First-principles data

According to the study of adsorption in HSE06+D4 (starting from r2SCAN+rVV10's structures), a (001)-oriented surface of CsAuTe2Se (space group C2/c, #15) (remark: at this coverage) has a HSE06-D4 Ead of H of 0.56 eV.
According to r2SCAN+rVV10, BaPd3Sb (space group Imma, #74) has a density ρ of 8.14 g cm⁻³, a ΔE vs. competing phases of 50 meV atom⁻¹, an atomisation energy per atom of 4.35 eV/atom and a N(EF) of 0.34 per eV per atom.
According to a calculation of effective masses (r2SCAN on HSE06's structure, without spin-orbit coupling), zinc tetraborate (space group Cmcm, #63) has an electron density-of-states effective mass of 0.70 m_0, a m*_DOS,h of 2.50 m_0, an average effective mass of holes of 1.58 m_0, a minimum energy separation to the next conduction band for states near the CBM of 0.37 eV, an electron effective mass in the lightest direction of 0.50 m_0 and a m*e along the heaviest axis of 0.97 m_0.
At the r2SCAN level, NiSn (space group P6_3/mmc, #194) shows a lowest E_f (antisite pair) of 3.66 eV.
At the r2SCAN level, NdNiIn4 (space group Cmcm, #63) shows a bulk modulus of 75 GPa.
At the r2SCAN level, TiCu3Zn (space group Cmcm, #63) shows a volume per atom of 12.8 Å^3/atom.
At the r2SCAN level, HfTaSi (space group I4/mmm, #139) shows a density ρ of 12.14 g cm⁻³, a ΔE vs. competing phases of 41 meV atom⁻¹, an atomisation energy per atom of 7.04 eV/atom and a N(EF) of 0.38 per eV per atom.
At the r2SCAN level, AlSi28C3 (space group I-43m, #217) shows a volume per atom of 18.1 Å^3/atom.
At the r2SCAN level, La2Cu2Ga (space group Immm, #71) shows a volume per atom of 22.0 Å^3/atom.
According to r2SCAN+rVV10, a (100)-oriented surface of potassium calcium bromide (space group Pnma, #62) has a surface energy per unit area of 0.36 J m-2.
According to r2SCAN+rVV10, a (0001)-oriented surface of Ba2PtGa (space group R3m, #160) has a surface energy per unit area of 0.26 J m-2.
According to PBEsol, with HSE06's band energies, magnesium germanium diarsenide (space group I-42d, #122) (carriers: electrons) has an acoustic phonon contribution to electron resistivity (to the nearest 5%) of 5 % and an n-type density-of-states effective mass from HSE06 bands of 0.11 m_0.
Experiment gives NdCrO4 (I41/amd) a volume of 14.22 Å³/atom (diffraction). At the r2SCAN level, zircon-type neodymium chromate(V) shows a volume per atom of 14.3 Å^3/atom.
Measurements on Y2Mo3O12 (P-421m) find a volume of 16.54 Å³/atom (293 K, diffraction). At the r2SCAN level, yttrium molybdate (space group C2/c, #15) shows a volume per atom of 13.4 Å^3/atom.
According to r2SCAN, Zr3Ge (space group I-4) has a ΔEf of -0.58 eV/atom.
According to DD-RSH-CAM with spin-orbit coupling, Be2SnSiP4 (space group I-4) has a calculated DD-RSH-CAM minimum direct gap minus fundamental gap of 0.22 eV.
At the r2SCAN+rVV10 level, Ba3Ta2O7 (space group I4/mmm, #139) shows a net magnetization of 0.00 μB/atom.
According to HSEsol, NbWO5 (space group P-1, #2) has a net magnetization of 0.00 μB/atom.
At the HSE06 level, K3InP2 (space group Ibam) shows a calculated energy band gap of 1.54 eV.
According to r2SCAN, PuTl7 (space group Fm-3m) has a ΔEf of -0.08 eV/atom.
According to r2SCAN+rVV10, CuZnGaSe3 (space group C2221) has a density ρ of 5.53 g cm⁻³, a ΔE vs. competing phases of 4 meV atom⁻¹ and an atomisation energy per atom of 3.47 eV/atom.
At the HSE06 level, Ga2Ti2O7 (space group P21/c) shows a calculated minimum direct band gap of 5.08 eV and a calculated SOC-corrected band gap of 5.03 eV.
In the lab, TiAl2 (Cmmm) shows a volume of 16.09 Å³/atom (diffraction). According to r2SCAN+rVV10, ZrGa2-type TiAl2 has a volume per atom of 15.6 Å^3/atom.
At the DD-r2SCANH level, Ca3Al2P4 (space group C2/c) shows a calculated energy band gap of 2.15 eV.